{"compound": "potassium copper oxide (KCuO)", "space_group": "I4/mmm", "system": "on the lattice of RbCuO", "method": "RPBE", "average electron effective mass [m_e]": 0.64}
{"compound": "niobium hafnium nitride (Nb2HfN3)", "space_group": "C2/m", "method": "PBE", "formation enthalpy [eV/atom]": -1.36}
{"compound": "tin telluride", "system": "two-dimensional (2D) nanosheet", "method": "HSE06@PBE", "calculated E_gap [eV]": 0.76}
{"compound": "LuYSi2O7", "space_group": "C2/m", "method": "HSE06@PBE", "calculated E_gap [eV]": 6.63}
{"compound": "rock-salt PbSe", "space_group": "Fm-3m", "system": "at 4 GPa", "experimental value": "PbSe (Fm-3m) at ambient pressure: volume = 28.45 Å³/atom (120 K, diffraction)", "method": "GFN1-xTB (tight binding)", "mean atomic volume [Å³ per atom]": 25.0}
{"compound": "Mo2Se3Te", "space_group": "P3m1", "system": "-2.4% uniaxial strain along [11-20]", "method": "PBE+D3(BJ)", "lattice parameter a [angstrom]": 3.323, "cell length c [angstrom]": 13.02, "mass density [g/cm3]": 7.533, "⟨d_NN⟩ [angstrom]": 2.551, "distance from molybdenum to the closest atom in its first coordination shell [angstrom]": 2.516, "maximum first-shell Mo–neighbour separation r_max [angstrom]": 2.711}
{"compound": "Sr2TiSnO6", "space_group": "P4/mmm", "method": "PBE", "mean atomic volume [Å³ per atom]": 13.1}
{"compound": "tin diselenide", "system": "two-dimensional (2D) nanosheet, -1.5% biaxial strain in its plane", "method": "PBEsol", "⟨d_NN⟩ [angstrom]": 2.691, "z_max − z_min of the atomic positions [angstrom]": 3.211, "distance from tin to the closest atom in its first coordination shell [angstrom]": 2.691, "maximum first-shell Sn–neighbour separation r_max [angstrom]": 2.691}
{"compound": "hafnium titanium oxide (HfTi3O8)", "space_group": "P2", "system": "+3% biaxial strain in the (001) plane", "method": "PET-OMAD-S+D3(BJ) (machine-learned potential)", "mean atomic volume [Å³ per atom]": 10.8}
{"compound": "intermetallic AuIn4", "space_group": "Ccce", "method": "MACE-MPA-0 (machine-learned potential)", "lowest zone-center optical phonon frequency (negative if imaginary) [cm⁻¹]": 32.29}
{"compound": "strontium zirconium titanium oxide (Sr2ZrTiO6)", "space_group": "P4/mbm", "method": "PBE", "mass density [g/cm3]": 5.195, "⟨d_NN⟩ [angstrom]": 2.133, "lattice parameter a [angstrom]": 5.678, "cell length c [angstrom]": 8.135}
{"compound": "PZT 60/40", "space_group": "R3m", "system": "+1.2% biaxial strain in the (0001) plane", "method": "PBE", "calculated E_gap [eV]": 2.68}